According to r²SCANh, BaO₆PbTi₂ (R3m) has a mean atomic volume of 12.7 Å³ per atom. At the r2SCAN meta-GGA level, TlInS₂ (thallium indium disulfide) (R-3m) shows a mean atomic volume of 24.2 Å³ per atom. As measured, TlInS2 (R-3m) has a volume of 23.39 Å³/atom (diffraction). At the DFT-LDA level, LaSn₃ (lanthanum tristannide) (R-3m) shows a mean atomic volume of 26.0 Å³ per atom. As measured, LaSn3 (Pm-3m) has a volume of 27.17 Å³/atom (diffraction). At the r²SCAN+rVV10 level, N₂PbTh (R-3m) shows a mean atomic volume of 18.2 Å³ per atom.